Be3Rh [Pm-3n] | r²SCAN | density ρ 5.55 g/cm3 | D(E_F) 0.359 per eV per atom
LuLiO2 [I4_1/amd] | HSE06 | formation enthalpy -3.02 eV per atom
CdAu3 [I4/mmm] | r²SCAN | volume 18.0 Å³/atom [experiment: CdAu3 (P4/mmm): volume 17.46 Å³/atom (diffraction)]
K5H2 [R-3m] | r²SCAN | r2SCAN resistivity of a square wire of width 8 nm at 300 K 22.2 μΩ-cm
InKS2 [R-3m] | r²SCAN (remark: without LO-TO splitting) | maximum zone-center phonon frequency (no LO-TO splitting) 289 cm⁻¹
Na4KH4F [I4/m] | r2SCAN+rVV10 | formation enthalpy -0.81 eV per atom
Ag4KAs2 [R-3m] | r2SCAN+rVV10 | charge-current spin polarization P_j (majority spin positive) 0.0 % | square root of the Fermi-surface average of v_F² 6.53 10⁵ m/s | smallest principal plasma frequency 0.60 eV | resistivity–mean free path product 25.5 10⁻¹⁶ Ω m² | minimum ρλ over the transport axes 17.2 10⁻¹⁶ Ω m² | product of bulk resistivity and mean free path along the least favourable axis 880.3 10⁻¹⁶ Ω m²
sulvanite-type Cu3TaSe4 [P-43m], temperature: 300, bands: hse06, doping: 19 | Boltzmann transport at a constant relaxation time (r2SCAN's bands fitted to HSE06's, with spin-orbit coupling) | S (n_e = 10¹⁹ cm⁻³, T = 300 K, constant τ) -429 uV/K | conductivity mass of electrons (n = 10¹⁹ cm⁻³, T = 300 K) 1.24 m0 | n-type complexity factor N_v*K* at 300 K and n = 10¹⁹ cm⁻³ 3.4 | power factor S²σ at optimal electron doping at 300 K for a relaxation time of 10 fs 15.5 μW/(cm K²) | n-type PF_max (best axis, 300 K, τ = 10 fs) 15.5 μW/(cm K²) | n-type PF_best/PF_worst at 300 K and the optimal doping for the best axis 1.0